{"formula": "Sr12Mn6O23", "sg": "P-1", "xc": "r2SCAN+U", "Pugh's ratio B/G": 1.65, "longitudinal speed of sound [km s⁻¹]": 6.53, "shear wave velocity [km s⁻¹]": 3.78, "average sound velocity [km s⁻¹]": 4.20, "TD [K]": 528, "minimum phonon thermal conductivity [W/m·K]": 1.4}
{"formula": "tetragonal La₆ScIn", "sg": "P4/mmm, tetragonal", "xc": "DFT (r2SCAN)", "remark": "metallic, and in good metals electrons carry most of the heat", "Pugh's ratio B/G": 1.67, "longitudinal speed of sound [km s⁻¹]": 3.04, "shear wave velocity [km s⁻¹]": 1.75, "average sound velocity [km s⁻¹]": 1.95, "TD [K]": 179, "minimum phonon thermal conductivity [W/m·K]": 0.35}
{"formula": "CdUO4", "sg": "Cmmm", "xc": "DFT (r2SCAN)", "Pugh's ratio B/G": 3.00, "longitudinal speed of sound [km s⁻¹]": 4.89, "shear wave velocity [km s⁻¹]": 2.35, "average sound velocity [km s⁻¹]": 2.64, "TD [K]": 324, "minimum phonon thermal conductivity [W/m·K]": 0.91}
{"formula": "rhombohedral Pt₄Ga₃Al", "sg": "R3, rhombohedral", "xc": "DFT (r2SCAN)", "remark": "metallic, and in good metals electrons carry most of the heat", "Pugh's ratio B/G": 2.93, "longitudinal speed of sound [km s⁻¹]": 4.48, "shear wave velocity [km s⁻¹]": 2.17, "average sound velocity [km s⁻¹]": 2.44, "TD [K]": 296, "minimum phonon thermal conductivity [W/m·K]": 0.82}
{"formula": "orthorhombic Y₄PdSn₃", "sg": "Pmm2, orthorhombic", "xc": "DFT (r2SCAN)", "remark": "metallic, and in good metals electrons carry most of the heat", "Pugh's ratio B/G": 2.10, "longitudinal speed of sound [km s⁻¹]": 4.30, "shear wave velocity [km s⁻¹]": 2.32, "average sound velocity [km s⁻¹]": 2.59, "TD [K]": 259, "minimum phonon thermal conductivity [W/m·K]": 0.56}
{"formula": "rhombohedral B₃N₃H₃F₃", "sg": "R-3c, rhombohedral", "xc": "r2SCAN+rVV10", "Pugh's ratio B/G": 2.34, "longitudinal speed of sound [km s⁻¹]": 3.87, "shear wave velocity [km s⁻¹]": 2.02, "average sound velocity [km s⁻¹]": 2.26, "TD [K]": 312, "minimum phonon thermal conductivity [W/m·K]": 0.95}
{"formula": "trigonal Sn₂Sb₂Te₄S", "sg": "P-3m1, trigonal", "xc": "r2SCAN+rVV10", "Pugh's ratio B/G": 1.55, "longitudinal speed of sound [km s⁻¹]": 3.30, "shear wave velocity [km s⁻¹]": 1.94, "average sound velocity [km s⁻¹]": 2.15, "TD [K]": 205, "minimum phonon thermal conductivity [W/m·K]": 0.41}
{"formula": "orthorhombic Y₃CuZn", "sg": "Cmcm, orthorhombic", "xc": "DFT (r2SCAN)", "remark": "metallic, and in good metals electrons carry most of the heat", "Pugh's ratio B/G": 1.77, "longitudinal speed of sound [km s⁻¹]": 4.39, "shear wave velocity [km s⁻¹]": 2.49, "average sound velocity [km s⁻¹]": 2.77, "TD [K]": 285, "minimum phonon thermal conductivity [W/m·K]": 0.62}
{"formula": "LaNiPO", "sg": "P4/nmm", "lab value": "Debye temperature = 300 K (polycrystal, calorimetric, T^3 term of heat capacity below 10 K)", "xc": "DFT (r2SCAN)", "remark": "metallic, and in good metals electrons carry most of the heat", "Pugh's ratio B/G": 2.07, "longitudinal speed of sound [km s⁻¹]": 5.26, "shear wave velocity [km s⁻¹]": 2.85, "average sound velocity [km s⁻¹]": 3.18, "TD [K]": 371, "minimum phonon thermal conductivity [W/m·K]": 0.94}
{"formula": "tetragonal Y₂SnTe", "sg": "I4₁/amd, tetragonal", "xc": "r2SCAN+rVV10", "remark": "metallic, and in good metals electrons carry most of the heat", "Pugh's ratio B/G": 1.64, "longitudinal speed of sound [km s⁻¹]": 4.30, "shear wave velocity [km s⁻¹]": 2.49, "average sound velocity [km s⁻¹]": 2.77, "TD [K]": 266, "minimum phonon thermal conductivity [W/m·K]": 0.54}
{"formula": "orthorhombic Y₂ScN₃", "sg": "Immm, orthorhombic", "xc": "DFT (r2SCAN)", "Pugh's ratio B/G": 1.33, "longitudinal speed of sound [km s⁻¹]": 8.17, "shear wave velocity [km s⁻¹]": 5.01, "average sound velocity [km s⁻¹]": 5.53, "TD [K]": 689, "minimum phonon thermal conductivity [W/m·K]": 1.8}
{"formula": "cubic K₂LuIrO₆", "sg": "Fm-3m, cubic", "xc": "DFT (r2SCAN)", "remark": "metallic, and in good metals electrons carry most of the heat", "Pugh's ratio B/G": 1.69, "longitudinal speed of sound [km s⁻¹]": 6.06, "shear wave velocity [km s⁻¹]": 3.49, "average sound velocity [km s⁻¹]": 3.87, "TD [K]": 484, "minimum phonon thermal conductivity [W/m·K]": 1.3}